Simulation summary

formula & symmetry & method & shear modulus μ [GPa] & E [GPa] & experimental value \\
\hline
tetragonal Cr1 F6 Rb2 V1 & I4/mmm, No. 139 & r2SCAN+U & 34 & 86 & - \\
tetragonal B2 C2 Th1 & P4/mbm, No. 127 & r²SCAN & 145 & 353 & - \\
monoclinic Sb1 Se2 Tl1 & P2$_{1}$/c, No. 14 & r2SCAN+rVV10 & 7.1 & 18.9 & - \\
tetragonal Gd2 O2 Te1 & I4/mmm, No. 139 & r²SCAN & 41 & 106 & - \\
Ca3Ru2Ga2Si4 & Immm & r²SCAN & 58 & 145 & - \\
anatase HfO$_{2}$ & I4$_{1}$/amd, No. 141 & r²SCAN & 49 & 136 & HfO2 (P21/c): shear modulus = 109.2 GPa (powder, sonic resonance at room temperature); HfO2 (monoclinic, P21/c): Young's modulus = 246 GPa (ceramic, 298 K) \\
orthorhombic Hg2 Mg1 Se3 & Imm2, No. 44 & r2SCAN+rVV10 & 14 & 38 & - \\
orthorhombic Co1 Mo1 P1 & Pnma, No. 62 & r²SCAN & 131.4 & 338 & - \\
monoclinic Be1 Ca2 Rh2 & C2/c, No. 15 & r²SCAN & 27 & 73 & - \\
hexagonal Mn1 Ni1 Si1 & P$\bar{6}$2m, No. 189 & PBE & 81 & 208 & - \\
orthorhombic Si8 Ti3 Zr1 & Pmm2, No. 25 & r²SCAN & 111.6 & 262 & - \\
tetragonal Co1 In4 Sr1 Zn1 & P4/mmm, No. 123 & r²SCAN & 32.2 & 79 & - \\